formula; space group; system; theory; result
orthorhombic YNiSn; Pnma, orthorhombic; -; r2SCAN; magnetization M 0.00 μB per atom
orthorhombic Sc5Co (010) surface; Cmcm, orthorhombic; -; r2SCAN; workfunction 3.63 eV
C2Te2F6; P21/c; (102) surface; r2SCAN+D4; surface formation energy 0.09 J/m²
TiGeO4; Cmmm; -; AFQMC on cohesion (with the RPA's size correction); "cohesive energy from auxiliary-field quantum Monte Carlo 5.845 eV per atom; fraction of the cohesive energy due to electron correlation 43 %"
monoclinic YCu2O4; C2/c, monoclinic; -; G0W0@HSE06; "spin-conserving Eg^dir (G0W0/HSE06) 2.39 eV; spin splitting of the conduction band edge (HSE06+G0W0) 0.00 eV; HSE06+G0W0 band gap 2.29 eV; VBM exchange splitting ΔEex (G₀W₀/HSE06) 0.00 eV"
trigonal Sc3OsCu2; P-3m1, trigonal; pH: 7; a Pourbaix diagram (r2SCAN, with tabulated energies of ions and oxides); "ΔG_pbx (pH 7, 0 V) 2.50 eV per atom; atomic fraction lost to dissolution or gas evolution at pH 7 and 0 V (excluding O and H) 0.00 %; volume of oxygen-bearing solid decomposition products relative to the original volume at 0 V and pH 7 0.9"
orthorhombic Na2SiP2; Ibam, orthorhombic; -; r2SCAN; "mass density 2.08 g/cm^3; formation energy with respect to competing phases -49 meV per atom; cohesive energy Ec 3.24 eV per atom"
orthorhombic Ca2AlVO5; Ima2, orthorhombic; -; HSE06; calculated direct gap Eg^dir 2.82 eV
monoclinic Bi5Cu2O12; C2/m, monoclinic; -; r2SCAN; ΔHf -0.96 eV per atom
β-MgMoO4; -; -; r2SCAN+U; "shear modulus 34 GPa; modulus of elasticity 91 GPa"
cubic Ni8PdS8; Fm-3m, cubic; -; r2SCAN; atomic volume 15.2 Å³ per atom
Tm6IO12; R-3; -; r2SCAN; "shear modulus 77 GPa; modulus of elasticity 200 GPa"
orthorhombic Li2MgSiS4; Pmn2_1, orthorhombic; -; PBE0; atomic volume 20.1 Å³ per atom
cubic YMgCu4; F-43m, cubic; -; r2SCAN, harmonic; "min ω_opt(Γ) (r2SCAN, < 0 if imaginary) 128 1/cm; highest zone-centre mode frequency from r²SCAN, neglecting LO–TO splitting 256 1/cm; softest cell-doubling zone-boundary phonon in r2SCAN (imaginary frequencies given as negative) 83 1/cm; frequency of the most unstable phonon mode from r2SCAN (negative, or 0 if all modes are stable) 0 1/cm; highest lattice vibrational frequency from the r2SCAN meta-GGA 256 1/cm; phonon DOS centroid (r2SCAN) 160 1/cm"
tetragonal Cd2SiTe4; I-42m, tetragonal; temperature: 300, doping: 20; scattering in proportion to the density of states in r2SCAN with spin-orbit coupling; "n-type Seebeck coefficient S (n = 10²⁰ cm⁻³, T = 300 K, scattering rate ∝ DOS) -67 uV/K; p-type Seebeck coefficient S (10²⁰ cm⁻³, 300 K, DOS-proportional scattering) -3 uV/K"
Li2HfWO6; R3; -; HSE06; calculated band gap 4.67 eV